Formula & Space group & Case & Functional & Result & observed \\
\hline
C8H5NiS5 & P21 & at 6 GPa & PBEsol+SOC & maximum spin magnetic moment on a single atom 0.305 μ_B; maximum magnitude of the site-projected orbital moment 0.019 μ_B & - \\
GdSH & P4/nmm & at 2 GPa & BEEF-vdW & maximum spin magnetic moment on a single atom 6.758 μ_B & - \\
SrRuFeO6 & P-31c & - & mBEEF & maximum spin magnetic moment on a single atom 2.444 μ_B & - \\
rock-salt nickel monoxide & - & collinear AFM, moments changing sign from one (001) plane to the next & HSEsol & maximum spin magnetic moment on a single atom 1.715 μ_B & NiO (Fm-3m): ordered moment = 1.93 μB (for Ni) \\
Ca$_{2}$RhZnO$_{6}$ & C2/m, no. 12 & - & MGGAC & maximum spin magnetic moment on a single atom 1.535 μ_B & - \\
rhombohedral lanthanum orthochromite & - & - & r²SCAN & maximum spin magnetic moment on a single atom 2.743 μ_B & LaCrO3 (Pnma): ordered moment = 2.45 μB (for Cr, 4.2 K) \\
Cd2In3MnS8 & R-3m & - & HSE & maximum spin magnetic moment on a single atom 4.184 μ_B & - \\
NiAsO$_{2}$ & P1, no. 1 & collinear AFM, moments changing sign from one (110) plane to the next & GGA-PBEsol & maximum spin magnetic moment on a single atom 1.175 μ_B; energy with respect to the ferromagnetically initialized state -30.16 meV per Ni atom & - \\
InFeGaF6 & C2 & spins 90° spiral & WC & maximum spin magnetic moment on a single atom 3.634 μ_B; energy difference E − E(ferromagnetic start) 0.618 meV per Fe atom & - \\
KNiRhCl$_{6}$ & P312, no. 149 & - & r²SCAN & maximum spin magnetic moment on a single atom 1.599 μ_B & - \\
La2CoPtO6 & P21/c & spins ferromagnetic & r²SCAN & maximum spin magnetic moment on a single atom 2.566 μ_B & La2CoPtO6 (monoclinic double perovskite, P21/c): ordered moment = 2.8 μB (for Co, 12 K, neutron powder diffraction) \\
MgNiSn$_{2}$O$_{6}$ & R3, no. 146 & in the ferromagnetic phase & r²SCAN & maximum spin magnetic moment on a single atom 1.693 μ_B & - \\
cobalt metaborate (CoB$_{2}$O$_{4}$) & C2/c, no. 15 & ↑↑↓↓ spin order & LDA & maximum spin magnetic moment on a single atom 2.478 μ_B; total energy relative to the calculation initialised with parallel magnetic moments 182.0 meV per Co atom & - \\
copper(II) hexafluorozirconate (CuZrF$_{6}$) & I4/m, no. 87 & - & r²SCAN & maximum spin magnetic moment on a single atom 0.842 μ_B & - \\
Rb$_{2}$LiMnH$_{6}$ & P-3m1, no. 164 & - & MS-B86bl & maximum spin magnetic moment on a single atom 2.007 μ_B & - \\
Ba$_{2}$NiF$_{6}$ & P-3m1, no. 164 & - & MN15 & maximum spin magnetic moment on a single atom 1.754 μ_B & Ba2NiF6 (tetragonal, I4/mmm): ordered moment = 1.9 μB (for Ni, 4.2 K) \\